Computed values

With PBE, we obtain for tetragonal PdCoFe$_2$ in P4/mmm (-2.4% biaxial strain in the (001) plane) a magnetic moment per atom of 1.88 Bohr magnetons per atom.
With PBE, we obtain for tetragonal FeMnSr$_2$O$_6$ in P4/mmm (+1.5% biaxial strain in the (001) plane, other dimensions held) a magnetic moment per atom of 0.68 Bohr magnetons per atom.
With PBE, we obtain for TaMnRuAl in F-43m (-1% biaxial strain in the (001) plane) a magnetic moment per atom of 0.24 Bohr magnetons per atom.
Calculations on rhombohedral Si$_2$C$_3$ in R3m with SCAN yield an electronic DOS in a window of about ±0.2 eV centered on the Fermi energy of 0.092 states/eV per atom.
Calculations on MnFe2Ni3 in P4/mmm (-0.5% biaxial strain in the (001) plane) with rSCAN yield a magnetic moment per atom of 1.80 Bohr magnetons per atom.
Calculations on a 2D sheet of InSe (+4% uniaxial strain along a shortest lattice vector, other dimensions held) with PBEsol yield an electron affinity (EA) of 3.96 eV.
With PET-OMat-S (machine-learned potential), we obtain for Heusler AlRu$_2$Ta in Fm-3m a Voigt–Reuss–Hill shear modulus of 121.5 GPa, a Hill-averaged Young's modulus of 310.4 GPa, an elastic stiffness constant C$_{11}$ of 400.5 GPa, an elastic stiffness constant C$_{12}$ of 148.7 GPa, an elastic stiffness constant C$_{44}$ of 118.6 GPa and a Hill-averaged Poisson ratio of 0.278.
With GW (G0W0 from PBE), we obtain for hexagonal MoSSe in P6$_3$mc (+2.4% biaxial strain in the (0001) plane) (remark: doubtful) a calculated energy band gap of 1.09 eV. In experiments on MoSSe (P3m1), the optical gap is 1.78 eV (film, 1 layer, 0 K, photoluminescence of the neutral exciton).
With LDA, we obtain for tetragonal RuTiBa$_2$O$_6$ in P4/mmm an electronic DOS in a window of about ±0.2 eV centered on the Fermi energy of 0.401 states/eV per atom and a largest local spin magnetic moment μ$_{spin}$ of 0.000 μB.
Calculations on tetragonal Mo$_2$YRbO$_6$ in P4/mmm with PBEsol yield a calculated energy band gap of 0.00 eV.
With PBEsol, we obtain for rhombohedral AuPd in R-3m (+1% biaxial strain in the (0001) plane) a unit-cell edge length a of 2.846 Å, a c of 13.59 Å, a mass density of 15.86 g/cm^3, a mean NN distance of 2.798 Å, a shortest Au–neighbor distance in the first coordination shell of 2.798 Å and a longest Au–neighbour distance in the first coordination sphere of 2.846 Å.
With PBEsol, we obtain for tetragonal SnTiBa$_2$O$_6$ in P4/mmm a heat of formation of -2.80 eV/atom.